First-principles data

| formula | space group | case | theory | remark | result | experiment |
|---|---|---|---|---|---|---|
| HfZrO4 | P-4m2 | -1% uniaxial strain along [001] | DFT (r2SCAN) | - | calculated electronic band gap 4.6 eV | - |
| In₃Ga₂P₄As | R3m, no. 160 | under uniaxial strain of +0.75% in the [0001] direction | SevenNet-0 (machine-learned potential) | - | strain energy 0.333 meV/atom; uniaxial stress (tension positive) 0.568 GPa | - |
| LaNi₃B₂ | P6/mmm, no. 191 | - | MACE-MPA-0 (machine-learned potential) | - | formation energy from the elements -0.4 eV/atom | - |
| GaAl2InO6 | R3 | +1.5% shear strain between [1-100] and [0001] | DFT (r2SCAN) | - | mean nearest-neighbour distance 1.918 Å; shortest bond length from Al to its first coordination sphere 1.878 Å; maximum distance from Al to its first-shell neighbors 2.020 Å | - |
| MoRh | R-3m | +2% biaxial strain in the (0001) plane | DFT (PBEsol) | - | volume 15 A^3/atom | - |
| δ1-molybdenum mononitride | - | - | DFT (PBEsol) | - | frequency of the lowest Γ-point optical mode (negative values denote imaginary frequencies) 507.2 cm-1 | - |
| fct PtCo | - | - | DFT (PBE) | not the ground state | net magnetic moment μ 0.0 μB per atom | net moment 1.2 μB/atom |
| Ga3AlSbPAs2 | Pm | +0.75% biaxial strain in the (001) plane | DFT (PBEsol) | - | lattice constant a 5.750 Å; unit-cell parameter b 4.079 Å; lattice constant c 8.071 Å; density ρ 4.726 g/cm³; mean nearest-neighbour distance 2.443 Å; shortest bond length from Al to its first coordination sphere 2.399 Å | - |